We ran AM05 on alpha-MoB2 (P6/mmm) (+0.75% shear strain between [0001] and [11-20]) and found that its calculated band-gap energy is 0.00 eV. Measurements on unstrained MoB2 (hexagonal, P6/mmm) find a band gap of 0 eV (metallic, no gap). When face-centered cubic Ru is calculated with PW91, the density of states within about 0.2 eV of the Fermi energy is 1.061 states/eV per atom and the average band velocity magnitude at EF is 6.953 10⁵ m/s. We ran PET-OMAD-S (machine-learned potential) on cubic Ge₃N₄ (I4̄3d, #220) and found that its ΔHf is -0.15 eV/atom. Measurements on Ge3N4 (phase not stated) find a formation enthalpy of -15.7 kcal/mol (298 K). We ran r²SCAN on monoclinic O₅Sb₂ (P2₁/c, #14) (+1.6% (100) biaxial strain, out-of-plane dimension fixed) and found that its strain energy per atom is 7.157 meV/atom and its half-trace of the in-plane stress tensor (compression negative) is 6.045 GPa. We ran PBEsol on monoclinic MoN₄NbTi₂ (P2/m, #10) and found that its ρ_calc is 7.269 g/cm³, its mean nearest-neighbour distance is 2.112 Å, its lattice constant a is 5.183 Å, its lattice constant b is 3.007 Å, its c lattice constant is 5.287 Å and its conventional unit-cell parameter β is 109.2 degrees. When trigonal C₆Ta₅Zr (P3̄m1, #164) ((0001)-plane biaxial strain: -1%) is calculated with PBE, the mean atomic volume is 11.3 Å³ per atom. We ran PBEsol on eldfellite (FeNaO₈S₂) and found that its ρ_calc is 3.007 g/cm³, its mean nearest-neighbour distance is 1.592 Å, its lattice constant a is 8.060 Å, its lattice constant b is 5.200 Å, its c lattice constant is 7.141 Å and its conventional unit-cell parameter β is 91.19 degrees. In the lab, FeNaO8S2 (C2/m) shows a = 8.02, b = 5.14, c = 7.18 Å (on the paper's own axes). When hexagonal Al₃Sc₂Ta₂ (P6/mmm, #191) ((0001)-plane biaxial strain: -1%) is calculated with PBEsol, the density of states within about 0.2 eV of the Fermi energy is 0.580 states/eV per atom, the strain energy per atom is 3.467 meV/atom and the half-trace of the in-plane stress tensor (compression negative) is -2.973 GPa. When hexagonal close-packed Re is calculated with PBEsol, the density of states within about 0.2 eV of the Fermi energy is 0.848 states/eV per atom and the average band velocity magnitude at EF is 5.530 10⁵ m/s. When ZnGeN2 (R-3m) is calculated with HSE06@PBE, the calculated minimum direct band gap is 2.200 eV. In the lab, ZnGeN2 (beta-NaFeO2-type orthorhombic, Pna21) shows a band gap of 3.4 eV (powder, UV-vis diffuse reflectance). We ran HSE06@PBE on trigonal BeCl₂ (P3̄m1, #164) (+0.8% uniaxial deformation along [11̄00]) and found that its calculated minimum direct band gap is 7.669 eV. When ScInGeSiO7 (P1) is calculated with MACE-MPA-0 (machine-learned potential), the ΔHf is -2.55 eV/atom.